compound & space group & case & measured & functional & result \\
\hline
Ga$_{5}$AlP$_{6}$ & No. 6 & -3% (001) biaxial strain & - & PBEsol & cell parameter a 6.463 Å; lattice parameter b 3.734 Å; cell parameter along the c axis 9.567 Å; D$_{calc}$ 4.038 g cm⁻³; mean nearest-neighbour (NN) spacing 2.313 Å; smallest first-neighbour distance of phosphorus 2.311 Å \\
LiCoPO4 & Pnma & - & a = 10.2, b = 5.92, c = 4.7 Å (on the paper's own axes) & PBE & cell parameter a 9.146 Å; lattice parameter b 6.343 Å; cell parameter along the c axis 4.914 Å; D$_{calc}$ 3.748 g cm⁻³; mean nearest-neighbour (NN) spacing 1.687 Å; smallest first-neighbour distance of cobalt 1.989 Å \\
hexagonal gadolinium sesquioxide & No. 164 & [0001] axis strained uniaxially by +2.4% & unstrained Gd2O3 (Ia-3): density 7.4 g/cm³ (298 K) & PBE & cell parameter a 3.722 Å; cell parameter along the c axis 6.104 Å; D$_{calc}$ 8.220 g cm⁻³; mean nearest-neighbour (NN) spacing 2.323 Å; smallest first-neighbour distance of gadolinium 2.246 Å; longest Gd bond length in the first coordination shell 2.633 Å \\
MgScSe$_{2}$I & No. 119 & - & - & r2SCAN & cell parameter a 4.313 Å; cell parameter along the c axis 15.95 Å; D$_{calc}$ 3.965 g cm⁻³; mean nearest-neighbour (NN) spacing 2.671 Å; smallest first-neighbour distance of magnesium 2.580 Å; longest Mg bond length in the first coordination shell 2.580 Å \\
carborundum & No. 194 & under an applied pressure of 8 GPa & SiC (6H, P63mc) at ambient pressure: density 3.24 g/cm³ (300 K, from lattice parameters) & rev-vdW-DF2 & cell parameter a 3.068 Å; cell parameter along the c axis 6.137 Å; D$_{calc}$ 2.661 g cm⁻³; mean nearest-neighbour (NN) spacing 1.771 Å; smallest first-neighbour distance of silicon 1.771 Å; longest Si bond length in the first coordination shell 1.771 Å \\
Bi2ScFeO6 & R3 & - & - & PBEsol & cell parameter a 5.644 Å; cell parameter along the c axis 14.07 Å; D$_{calc}$ 7.891 g cm⁻³; mean nearest-neighbour (NN) spacing 2.060 Å; smallest first-neighbour distance of scandium 2.039 Å; longest Sc bond length in the first coordination shell 2.181 Å \\
ZrPt$_{2}$Se$_{6}$ & No. 164 & [1$\bar{1}$00] axis strained uniaxially by +1% & - & PBE+D3(BJ) & cell parameter a 3.768 Å; cell parameter along the c axis 15.84 Å; D$_{calc}$ 8.198 g cm⁻³; mean nearest-neighbour (NN) spacing 2.576 Å; smallest first-neighbour distance of selenium 2.514 Å; longest Se bond length in the first coordination shell 2.701 Å \\
tin monocarbide & No. 186 & [1$\bar{1}$00] axis strained uniaxially by -1.5% & - & PBEsol & cell parameter a 3.516 Å; cell parameter along the c axis 11.63 Å; D$_{calc}$ 6.903 g cm⁻³; mean nearest-neighbour (NN) spacing 2.162 Å; smallest first-neighbour distance of tin 2.161 Å; longest Sn bond length in the first coordination shell 2.179 Å \\
ordered W$_{0.5}$Mo$_{0.5}$O$_{3}$ & No. 35 & under an applied pressure of 6 GPa & - & PBE & cell parameter a 10.68 Å; lattice parameter b 10.71 Å; cell parameter along the c axis 3.872 Å; D$_{calc}$ 5.637 g cm⁻³; mean nearest-neighbour (NN) spacing 1.782 Å; smallest first-neighbour distance of molybdenum 1.735 Å \\
LaNiGa2 & Cmmm & - & - & r2SCAN & cell parameter a 4.230 Å; lattice parameter b 17.58 Å; cell parameter along the c axis 4.240 Å; D$_{calc}$ 7.101 g cm⁻³; mean nearest-neighbour (NN) spacing 2.633 Å; smallest first-neighbour distance of lanthanum 3.225 Å \\
SrCa$_{2}$Cu$_{3}$O$_{6}$ & No. 65 & - & - & PBE & cell parameter a 5.516 Å; lattice parameter b 16.55 Å; cell parameter along the c axis 3.297 Å; D$_{calc}$ 5.013 g cm⁻³; mean nearest-neighbour (NN) spacing 2.097 Å \\
ordered Mg$_{0.25}$Zn$_{0.75}$S & No. 221 & - & - & PBEsol & cell parameter a 5.062 Å; D$_{calc}$ 4.464 g cm⁻³; mean nearest-neighbour (NN) spacing 2.531 Å; smallest first-neighbour distance of sulfur 2.531 Å; longest S bond length in the first coordination shell 2.531 Å \\
CdSiAs2 & R3m & -2.4% biaxial strain in the (0001) plane & unstrained CdSiAs2 (chalcopyrite, I-42d): density 5.117 g/cm³ (X-ray) & PBEsol & cell parameter a 3.998 Å; cell parameter along the c axis 20.58 Å; D$_{calc}$ 5.076 g cm⁻³; mean nearest-neighbour (NN) spacing 2.392 Å; smallest first-neighbour distance of arsenic 2.278 Å; longest As bond length in the first coordination shell 2.633 Å \\
NaCoGe$_{2}$O$_{6}$ & No. 21 & - & - & PBE+U & cell parameter a 5.817 Å; lattice parameter b 10.07 Å; cell parameter along the c axis 5.623 Å \\
GaBNAs & No. 187 & [11$\bar{2}$0] axis strained uniaxially by +1% & - & PBE+D3(BJ) & cell parameter a 3.294 Å; cell parameter along the c axis 6.769 Å; D$_{calc}$ 4.395 g cm⁻³; mean nearest-neighbour (NN) spacing 1.904 Å; smallest first-neighbour distance of boron 1.903 Å; longest B bond length in the first coordination shell 1.910 Å \\
Sr$_{2}$Ca$_{2}$Mn$_{3}$F$_{14}$ & No. 189 & - & - & PBE+U & cell parameter a 6.743 Å; cell parameter along the c axis 7.359 Å \\
Ag6InSn & P4/mmm & - & - & PBEsol & cell parameter a 4.160 Å; cell parameter along the c axis 8.300 Å; D$_{calc}$ 10.18 g cm⁻³; mean nearest-neighbour (NN) spacing 2.930 Å \\
CoPt$_{2}$Ni & No. 119 & - & - & PBEsol & cell parameter a 3.689 Å; cell parameter along the c axis 7.594 Å; D$_{calc}$ 16.32 g cm⁻³; mean nearest-neighbour (NN) spacing 2.608 Å \\
aluminum orthotantalate & No. 115 & under an applied pressure of 4.5 GPa & AlTaO4 (alumotantite, Pbcn) at ambient pressure: density 7.47 g/cm³ & PBEsol & cell parameter a 3.369 Å; cell parameter along the c axis 5.050 Å; D$_{calc}$ 7.878 g cm⁻³; mean nearest-neighbour (NN) spacing 1.905 Å; ⟨d$_{NN}$⟩ (Al site, 8-fold coordination) 2.124 Å \\
Fe2CoNi & P2/m & -1.6% biaxial strain in the (100) plane & - & PBE & cell parameter a 2.472 Å; lattice parameter b 3.921 Å; cell parameter along the c axis 4.666 Å; D$_{calc}$ 8.536 g cm⁻³; mean nearest-neighbour (NN) spacing 2.406 Å; smallest first-neighbour distance of cobalt 2.398 Å \\
CdSeO4 & F-43m & at 1.5 GPa & - & r2SCAN & cell parameter a 8.630 Å; D$_{calc}$ 2.639 g cm⁻³; mean nearest-neighbour (NN) spacing 1.709 Å; ⟨d$_{NN}$⟩ (Se site, 4-fold coordination) 1.629 Å \\
Eu$_{2}$CoAu$_{8}$ & No. 123 & - & - & PBE+U & cell parameter a 4.056 Å; cell parameter along the c axis 15.06 Å \\
ordered Ga$_{0.25}$Al$_{0.75}$N & No. 6 & +1.5% (001) biaxial strain & - & PBEsol & cell parameter a 5.119 Å; lattice parameter b 3.177 Å; cell parameter along the c axis 5.367 Å; D$_{calc}$ 3.933 g cm⁻³; mean nearest-neighbour (NN) spacing 1.905 Å; smallest first-neighbour distance of gallium 1.947 Å \\
ordered Ge$_{0.5}$Si$_{2.5}$N$_{4}$ & No. 82 & under an applied pressure of 12 GPa & - & PBEsol & cell parameter a 6.406 Å; cell parameter along the c axis 6.452 Å; D$_{calc}$ 4.078 g cm⁻³; mean nearest-neighbour (NN) spacing 1.727 Å; smallest first-neighbour distance of germanium 1.809 Å; longest Ge bond length in the first coordination shell 1.809 Å \\
ZrCl4 & P2/c & - & a = 6.361, b = 7.407, c = 6.256 Å (X-ray diffraction, on the paper's own axes), density 2.8 g/cm³ (specific gravity) & r2SCAN+D3(BJ) & cell parameter a 6.323 Å; lattice parameter b 7.364 Å; cell parameter along the c axis 6.225 Å; D$_{calc}$ 2.825 g cm⁻³; mean nearest-neighbour (NN) spacing 2.393 Å; β angle of the conventional unit cell 109.1 degrees \\
InGaAl2O6 & R3 & +0.8% biaxial strain in the (0001) plane & - & PBE & cell parameter a 5.124 Å; cell parameter along the c axis 13.51 Å; D$_{calc}$ 5.426 g cm⁻³; mean nearest-neighbour (NN) spacing 1.947 Å; smallest first-neighbour distance of indium 2.106 Å; longest In bond length in the first coordination shell 2.297 Å \\
NbSi$_{4}$C$_{3}$Ge$_{2}$ & No. 156 & under an applied pressure of 9 GPa & - & PBEsol & cell parameter a 2.971 Å; cell parameter along the c axis 16.84 Å; D$_{calc}$ 4.985 g cm⁻³; mean nearest-neighbour (NN) spacing 2.034 Å; smallest first-neighbour distance of carbon 1.815 Å; longest C bond length in the first coordination shell 1.896 Å \\
diplatinum silicide & No. 194 & under an applied pressure of 6 GPa & Pt2Si (α, ZrH2 type, I4/mmm) at ambient pressure: density 15.196 g/cm³ (at 34 at.% Si, X-ray density) & r2SCAN & cell parameter a 4.035 Å; cell parameter along the c axis 6.174 Å; D$_{calc}$ 15.95 g cm⁻³; mean nearest-neighbour (NN) spacing 2.485 Å; mean distance between the Pt site and its first-shell neighbors 2.747 Å \\
ordered Cd$_{0.5}$Hg$_{0.5}$Se$_{0.5}$Te$_{0.5}$ & No. 156 & [0001] axis strained uniaxially by -0.5% & - & PBEsol & cell parameter a 4.468 Å; cell parameter along the c axis 7.264 Å; D$_{calc}$ 6.870 g cm⁻³; mean nearest-neighbour (NN) spacing 2.697 Å; smallest first-neighbour distance of mercury 2.661 Å; longest Hg bond length in the first coordination shell 2.780 Å \\
HfTi$_{2}$Nb$_{3}$N$_{6}$ & No. 12 & [001] axis strained uniaxially by +1% & - & PBEsol & cell parameter a 13.40 Å; lattice parameter b 3.049 Å; cell parameter along the c axis 6.240 Å; D$_{calc}$ 8.535 g cm⁻³; mean nearest-neighbour (NN) spacing 2.131 Å; smallest first-neighbour distance of niobium 2.144 Å \\
MgZn$_{2}$O$_{3}$ & No. 164 & +4.5% (0001) biaxial strain & - & PBEsol & cell parameter a 3.147 Å; cell parameter along the c axis 7.111 Å; D$_{calc}$ 5.528 g cm⁻³; mean nearest-neighbour (NN) spacing 2.163 Å; smallest first-neighbour distance of zinc 2.172 Å; longest Zn bond length in the first coordination shell 2.182 Å \\
wurtzite Si$_{0.5}$Ge$_{0.5}$ & No. 186 & [1$\bar{1}$00] axis strained uniaxially by -0.75% & - & PBEsol & cell parameter a 3.879 Å; cell parameter along the c axis 6.447 Å; D$_{calc}$ 3.962 g cm⁻³; mean nearest-neighbour (NN) spacing 2.384 Å; smallest first-neighbour distance of silicon 2.384 Å; longest Si bond length in the first coordination shell 2.408 Å \\